Simulation summary

Zn5S2Se2Te (space group R3m), -0.8% biaxial strain in the (0001) plane
functional: PET-OMat-S (machine-learned potential)
energy difference ΔE with respect to the unstrained lattice: 1.028 meV per atom
mean biaxial stress (tension positive): -0.912 GPa

Li₂CuBi (space group Fm3̄m)
functional: r²SCAN
electronic DOS in a window of about ±0.2 eV centered on the Fermi energy: 0.311 states/eV per atom
mean carrier speed at the Fermi energy: 7.173 10⁵ m/s

ScGaAl₂P₄ (space group P4/mmm), +3% (001) biaxial strain, out-of-plane dimension fixed
functional: MS2
electronic DOS in a window of about ±0.2 eV centered on the Fermi energy: 0.274 states/eV per atom

BaZnOSe (space group Pm), -3% (001) biaxial strain
functional: GGA-PBE
mean biaxial stress (tension positive): -1.992 GPa

ordered Sb₂S₁.₅Se₁.₅ (space group P2₁/m), +1% (001) biaxial strain
functional: PBE+D3(BJ)
cell volume per atom: 25 Å³/atom

Cd₃S₂Te (space group P3m1), -1% (0001) biaxial strain
functional: LDA
remark: without LO-TO splitting
ω_max(Γ): 301 cm-1

Bi4PO4Cl (space group C2/m), -1% biaxial strain in the (001) plane
functional: GGA-PBE
lattice constant a: 12.48 Å
b lattice parameter: 3.846 Å
cell length c: 8.198 Å
density: 8.339 g cm⁻³
avg. NN distance r_NN: 2.398 Å
shortest center-to-vertex distance in the Bi coordination polyhedron: 2.215 Å

Ba₂FeTaO₆ (space group P4/mmm), uniaxial [110] strain of -3%
functional: CHGNet 0.3.0 (machine-learned potential)
remark: not the ground state
energy difference ΔE with respect to the unstrained lattice: 7.214 meV per atom
axial stress under uniaxial loading (tensile positive): -5.672 GPa

MoCoAl₄ (space group R3̄m)
functional: EAM (force field)
remark: doubtful: it relaxed to a cell whose proportions differ from the given one's by over 8%
cell volume per atom: 18 Å³/atom

Zn2InAl3 (space group Fmm2)
functional: LDA
electronic DOS in a window of about ±0.2 eV centered on the Fermi energy: 0.382 states/eV per atom

La₂AuPb₃Si₃ (space group Amm2), P = 1 GPa
functional: MACE-MPA-0 (machine-learned potential)
cell volume per atom: 26 Å³/atom

RuNi (space group R3̄m), -0.8% (0001) biaxial strain
functional: PW91
electronic DOS in a window of about ±0.2 eV centered on the Fermi energy: 1.404 states/eV per atom
mean carrier speed at the Fermi energy: 3.508 10⁵ m/s
energy difference ΔE with respect to the unstrained lattice: 3.020 meV per atom
mean biaxial stress (tension positive): -5.094 GPa

Rb₂PdC₂ (space group P3̄m1)
functional: GGA-PBEsol
remark: without LO-TO splitting
ω_max(Γ): 1841 cm-1
experimental value: highest zone-centre phonon 1842 cm⁻¹ (powder, Raman)

CdRh₂O₄ (space group Fd3̄m)
functional: GGA-PBE
hole effective mass (harmonic mean over directions): 2.558 mₑ

ordered Sn₀.₇₅Si₀.₂₅O₂ (space group R3̄), uniaxial [112̄0] strain of +2%
functional: MACE-MPA-0 (machine-learned potential)
energy difference ΔE with respect to the unstrained lattice: 3.835 meV per atom
axial stress under uniaxial loading (tensile positive): 5.843 GPa

B₅AsSb₄ (space group R3m)
functional: PET-OMAD-S (machine-learned potential)
arithmetic mean of the Voigt and Reuss shear moduli: 71.54 GPa
E_VRH: 174.3 GPa
elastic stiffness coefficient c11: 206.4 GPa
elastic stiffness coefficient c12: 51.67 GPa
elastic stiffness coefficient c13: 47.01 GPa
elastic stiffness coefficient c33: 223.5 GPa

BaSmMn₄O₇ (space group P1)
functional: PBE+U
cell volume per atom: 15 Å³/atom

In5Sc3N8 (space group Cmm2)
functional: AM05
calculated minimum direct energy gap: 0.919 eV

ordered Ta₀.₅Nb₀.₅P (space group Imm2), +2.4% (010) biaxial strain, out-of-plane dimension fixed
functional: r²SCAN
energy difference ΔE with respect to the unstrained lattice: 23.95 meV per atom
mean biaxial stress (tension positive): 9.813 GPa

Ag₄PdNiSn₂ (space group Pm), +2% (001) biaxial strain
functional: GGA-PBEsol
cell volume per atom: 17 Å³/atom

GeCuTe₂ (space group P4/mmm)
functional: r²SCAN
remark: doubtful
electronic DOS in a window of about ±0.2 eV centered on the Fermi energy: 0.547 states/eV per atom
mean carrier speed at the Fermi energy: 5.529 10⁵ m/s

BaTiO3 (space group Amm2), +2.4% biaxial strain in the (001) plane
functional: GW (G0W0@PBE)
calculated minimum direct energy gap: 4.125 eV
experimental value: unstrained BaTiO3 (P4mm): smallest direct gap 3.05 eV (298 K, optical absorption)

LaHg2 (space group P6/mmm), -1% biaxial strain in the (0001) plane
functional: r²SCAN
electronic DOS in a window of about ±0.2 eV centered on the Fermi energy: 0.751 states/eV per atom
mean carrier speed at the Fermi energy: 4.944 10⁵ m/s
energy difference ΔE with respect to the unstrained lattice: 2.259 meV per atom
mean biaxial stress (tension positive): -1.289 GPa

β-Y2Si2O7 (space group C2/m)
functional: SevenNet-l3i5 (machine-learned potential)
cell volume per atom: 13 Å³/atom
experimental value: volume 12.92 Å³/atom (280 K, diffraction)

TiO2-II (space group Pbcn), +1% biaxial strain in the (100) plane
functional: LDA
remark: doubtful
electron effective mass: 1.82 mₑ
experimental value: unstrained TiO2 (anatase, I41/amd): electron mass 1 m_e (smallest effective mass, slightly oxygen-deficient)

LaAlH₆ (space group R3̄m), +1% (0001) biaxial strain, out-of-plane dimension fixed
functional: HSE
calculated minimum direct energy gap: 4.126 eV

SnPb₂SeTe₂ (space group P3̄m1), uniaxial [112̄0] strain of -1.2%
functional: GGA-PBEsol
cell volume per atom: 31 Å³/atom

GePbC (space group P3m1)
functional: GGA-PBE
total density of states (TDOS) at E_F: 0.369 states/eV per atom

Ta₂RhCoAl₄ (space group R3̄m), P = 12 GPa
functional: LAK
electronic DOS in a window of about ±0.2 eV centered on the Fermi energy: 0.337 states/eV per atom
spin polarisation in the vicinity of the Fermi level: 24.11 %
highest spin magnetic moment among all atomic sites: 1.423 μB

Ge5C7 (space group Cm)
functional: GGA-PBEsol
density: 5.563 g cm⁻³
avg. NN distance r_NN: 1.747 Å
lattice constant a: 18.77 Å
b lattice parameter: 2.855 Å
cell length c: 5.073 Å
angle β between the conventional lattice vectors a and c: 100.9 °

MoSSe (space group P3m1)
functional: optB88-vdW
cell volume per atom: 20 Å³/atom

Mn₃Fe₄Co (space group C2/m), uniaxial [100] strain of -1%
functional: GGA-PBEsol
electronic DOS in a window of about ±0.2 eV centered on the Fermi energy: 0.983 states/eV per atom
spin polarisation in the vicinity of the Fermi level: 46.94 %
highest spin magnetic moment among all atomic sites: 2.373 μB
energy difference ΔE with respect to the unstrained lattice: 1.058 meV per atom
axial stress under uniaxial loading (tensile positive): -3.069 GPa